crystal, symmetry, theory, remark, calculated band gap [eV], measured
TaS2Cl2, C2/m, HSE, -, 2.17, -
SrAlO(BO3), Pccn, DD-r2SCANH with spin-orbit coupling, -, 8.23, -
hexagonal LaCl3, P63/m, r²SCAN, -, 4.34, band gap = 7.0 eV
LuO4Sb, P2/c, r²SCAN, -, 3.20, -
BaCu2SeS, Pnma, HSE, -, 1.88, -
CdBeTe2, I-42d, HSE, -, 2.67, -
InLi3O4Rb2, Ibam, HSE, -, 4.14, -
DyRu2Si2, I4/mmm, r²SCAN, 4f levels left out, 0.00, -
PbFCl-type lanthanum fluorosulfide, -, r2SCAN+D4, -, 1.85, "band gap = 2.71 eV (powder, diffuse reflectance)"
PbTi2SnO6, C2/m, HSE, -, 2.68, -
monoclinic AlGaO3, -, HSE, -, 5.11, "AlGaO3 (alloy, R-3c): band gap = 6.45 eV (film, XPS energy-loss onset)"
NbOI2 (niobium oxide diiodide), C2, HSE06+D3, -, 1.72, "NbOI2 (C2): optical gap = 1.74 eV (nanostructure, 100 nm, optical absorption)"
Sc2O2Se, P63/mmc, HSE, -, 2.18, -
Li4TiS4, I222, HSE, -, 2.06, -
ClCuSe2, P2_1/c, HSE, -, 1.54, band gap = 1.45 eV
SbPO4 (antimony phosphate), C2/c, HSE, -, 4.21, -
Fe2O5Sr3, Immm, r2SCAN+U, -, 1.45, -
Ga15AlO16(OH)16, P2, HSE, -, 5.30, -
BiCdO2Cl, Cmcm, HSE, -, 3.00, -
LiLaSiSe4, Ama2, HSE, -, 2.68, -
MgO3Po, R-3, HSE, -, 3.26, -
cubic perovskite barium stannate, -, DD-r2SCANH with spin-orbit coupling, -, 3.71, band gap = 3.1 eV (perovskite)
H6Mg2Os, Fm-3m, HSE, -, 4.66, -
YZrTe, P4/nmm, GGA-PBE, -, 0.00, -
RbNa2BO3, Pmmn, r²SCAN, -, 3.84, -
K2CoIrS4, P2/m, HSE, -, 1.77, -
BaZnO2 (barium zincate), P3_121, HSE, -, 3.94, -
LiTiO(PO4) (lithium titanyl phosphate), P2_1/c, DD-r2SCANH, -, 6.11, -
BiS3Tm, R-3, HSE, 4f levels left out, 2.44, -
Cs2Ge2O3, I2_13, r²SCAN, -, 1.93, -
SSeTa, R3m, r2SCAN+rVV10, -, 0.00, "SSeTa (1T, P-3m1): band gap = 0 eV (a metal, no gap)"
CaV2O6 (calcium metavanadate), C2/m, r2SCAN+rVV10, -, 3.16, -